Benchmark for C10H8I3N2Sb (P-1)

### Volume
| source | value | notes |
|---|---|---|
| r2SCAN+rVV10 | 15.04 Å³/atom | calculated |
| measured | 15.10 Å³/atom | 100 K, diffraction |